Calculated properties

PET-OMAD-S (machine-learned potential) predicts that rock-salt LaSb (Fm-3m) has a mean atomic volume of 34 Å³/atom. Measurements on it find a volume of 34.35 Å³/atom (diffraction).
PW91 predicts that PbZrO2Se (P4/mmm, tetragonal) has a calculated Eg^dir of 1.154 eV.
PET-MAD-S 1.6 (machine-learned potential) predicts that B2 ruthenium monosilicide (-1.5% isotropic strain within the (110) plane) has a mean atomic volume of 12 Å³/atom.
r²SCAN gives zinc-blende GaAs (F-43m) a mean atomic volume of 23 Å³/atom. Experiment gives it a volume of 22.59 Å³/atom (diffraction).
optB88-vdW gives SrCaPb2O6 (I-42m, tetragonal) (remark: doubtful: it includes the strain energy of another functional's geometry) a formation energy per atom of -1.9 eV atom⁻¹.
optB88-vdW gives WMoS2Te2 (P3m1, trigonal) ([1-100]–[11-20] shear strain: +2.25%) (remark: doubtful: the gap is so narrow that the bands may be crossed or inverted) a calculated Eg^dir of 1.149 eV.
PBEsol gives SnSi5C6 (C2) (at 5 GPa) a calculated Eg^dir of 1.432 eV.
PBE gives InGa3O6 (R3) (+1.2% uniaxial strain along [0001]) (remark: without LO-TO splitting) a highest-frequency Γ mode without LO–TO splitting of 620 cm⁻¹.